Calculated properties

HSE06@PBE gives Cs$_3$Cl$_2$I [P-6m2, no. 187] a calculated band gap of 4.61 eV. PET-OMat-S (machine-learned potential) predicts that Mg2Pb4S5Se [P3m1] has a V/N of 31.8 Å³ per atom. GGA-PBE gives Ir$_2$Cu$_3$Al$_3$ [P-6m2, no. 187] (at a pressure of 6 GPa) a unit-cell edge length a of 4.171 Å, a lattice parameter c of 7.590 Å, a mass per unit volume of 9.526 g/cm3, a mean nearest-neighbor separation of 2.443 Å, a minimum first-shell coordination distance d$_{min}$ of Al of 2.408 Å and a longest Al bond length in the first coordination shell of 2.743 Å. PET-OMat-S (machine-learned potential) predicts that Mn$_2$FeTe$_3$ [R32, no. 155] (-2.25% equibiaxial strain in (0001), other strain components zero) has an energy relative to the unstrained structure of 7.286 meV/atom and an average of the two in-plane principal stresses (tension taken as positive) of -2.521 GPa. PBE+D3(BJ) gives NbTaSe$_2$Te$_2$ [P-6m2, no. 187] (at a pressure of 3 GPa) a unit-cell edge length a of 3.438 Å, a lattice parameter c of 12.90 Å, a mass per unit volume of 8.638 g/cm3, a mean nearest-neighbor separation of 2.678 Å and a ⟨d⟩ from the Ta site to its 6 NNs of 2.591 Å. PBE0@PBE gives a two-dimensional structure of InGaSe$_2$ a calculated minimum direct energy gap of 3.223 eV. GGA-PBEsol predicts that HfZrN2 [P-6m2] (+3% biaxial strain in the (0001) plane, other dimensions held) has a near-Fermi-level density of states (DOS, window half-width ≈ 0.4 eV) of 0.253 states/eV per atom. MACE-MPA-0 (machine-learned potential) predicts that GaAlN$_2$ [P3m1, no. 156] (-1% strain applied along the [1-100] axis) has a lowest Γ-point phonon frequency excluding acoustic modes (imaginary reported as negative) of 172.5 cm⁻¹. GGA-PBEsol predicts that Li$_4$In$_2$GaAs [R-3m, no. 166] (remark: doubtful) has a near-Fermi-level density of states (DOS, window half-width ≈ 0.2 eV) of 0.305 states/eV per atom. GGA-PBE predicts that a two-dimensional structure of WSTe (remark: doubtful) has an ionization energy of 4.29 eV. PBE+D3(BJ) predicts that Ga3SeS2 [C2/m] (+0.8% biaxial strain in the (010) plane) has a unit-cell edge length a of 19.15 Å, a b of 3.653 Å, a lattice parameter c of 8.132 Å, a mass per unit volume of 4.256 g/cm3, a mean nearest-neighbor separation of 2.373 Å and a minimum first-shell coordination distance d$_{min}$ of S of 2.353 Å. DFT-LDA gives MgZnO$_2$ [P-4m2, no. 115] (-0.5% (001) biaxial strain) (remark: without LO-TO splitting) a highest phonon wavenumber at q = 0 (without LO–TO splitting) of 560 cm⁻¹. DFT-LDA gives GeBi$_3$SbTe$_7$ [P3m1, no. 156] an effective mass of electrons of 0.13 m₀. r2SCAN meta-GGA gives Ag$_2$Cu$_3$NiSn$_2$ [R3m, no. 160] a ΔH$_f$ of 0.13 eV per atom. PET-OMat-S (machine-learned potential) gives W$_2$MoO$_9$ [Cmmm, no. 65] (+3.6% (001) biaxial strain) an energy relative to the unstrained structure of 49.74 meV/atom and an average of the two in-plane principal stresses (tension taken as positive) of 13.29 GPa. GGA-PBE predicts that Ta$_2$NbSbO$_{10}$ [Pm, no. 6] (+1% strain applied along the [100] axis) has a V/N of 14.3 Å³ per atom. GGA-PBE gives GaAlBAs3 [P3m1] (+1.6% biaxial strain in the (0001) plane) an out-of-plane strain ε$_⊥$ for the (0001) orientation of -0.627 %. HSE03 predicts that Ta2O5 [Cmmm] has a calculated band gap of 3.41 eV. When Ta2O5 (phase not stated) is measured, the band gap is 4.0 eV. GGA-PBEsol predicts that Hg$_3$NF$_3$ [Pm-3m, no. 221] has a mass per unit volume of 10.17 g/cm3, a mean nearest-neighbor separation of 2.395 Å, a unit-cell edge length a of 4.789 Å and a ⟨d⟩ from the Hg site to its 6 NNs of 2.395 Å. PET-OMat-S (machine-learned potential) gives a two-dimensional structure of carbon (-1.6% in-plane biaxial strain) an energy relative to the unstrained structure of 17.68 meV/atom and a mean in-plane 2D stress (positive = tensile) of -6.965 N/m. PBEsol+D3(BJ) gives Ga$_4$P$_2$AsSb [Cm, no. 8] a calculated band gap of 0.20 eV. rev-vdW-DF2 predicts that CuSnO2 [P4mm] has a lowest Γ-point phonon frequency excluding acoustic modes (imaginary reported as negative) of 150.3 cm⁻¹. GGA-PBEsol gives Au$_2$Ge [Fd-3m, no. 227] a ΔH$_f$ of 0.22 eV per atom. SevenNet-0 (machine-learned potential) gives cubic rubidium calcium tribromide (remark: without LO-TO splitting) a highest phonon wavenumber at q = 0 (without LO–TO splitting) of 188 cm⁻¹. DFT-LDA gives In$_4$Ga$_2$P$_3$Sb$_3$ [Cm, no. 8] a V/N of 27.2 Å³ per atom. GGA-PBE gives SnGe$_7$Si$_2$ [R3m, no. 160] (+2.25% (0001) biaxial strain) a unit-cell edge length a of 4.181 Å, a lattice parameter c of 49.78 Å, a mass per unit volume of 4.517 g/cm3, a mean nearest-neighbor separation of 2.487 Å, a minimum first-shell coordination distance d$_{min}$ of Si of 2.430 Å and a longest Si bond length in the first coordination shell of 2.524 Å. rev-vdW-DF2 predicts that SnHfO$_3$ [R-3, no. 148] (+3% equibiaxial strain in (0001), other strain components zero) has an orientationally averaged effective hole mass (harmonic average) of 0.645 m₀, an energy relative to the unstrained structure of 18.92 meV/atom and an average of the two in-plane principal stresses (tension taken as positive) of 5.817 GPa. r2SCAN meta-GGA predicts that NbCo$_2$Al [P4/mmm, no. 123] has a V/N of 12.6 Å³ per atom. HSE06 hybrid DFT predicts that SrTiO3 [Amm2] has a calculated minimum direct energy gap of 3.702 eV. In experiments on SrTiO3 (Pm-3m), the smallest direct gap is 3.85 eV (spectroscopic ellipsometry at room temperature). PBE+U gives EuIr$_4$In$_2$Si$_4$ [I-42m, no. 121] a ΔH$_f$ of -0.65 eV per atom. GGA-PBE predicts that full-Heusler FeCo$_2$Ge (at a pressure of 2.5 GPa) has a magnetic moment per atom of 1.38 μ_B/atom. In experiments on FeCo2Ge (full-Heusler, Fm-3m) at ambient pressure, the saturation moment per atom is 1.435 μB. MACE-MPA-0 (machine-learned potential) gives ZrAl [P4/mmm, no. 123] (-0.8% strain applied along the [001] axis) an energy relative to the unstrained structure of 0.526 meV/atom and an axial stress under uniaxial loading (tensile positive) of -1.105 GPa.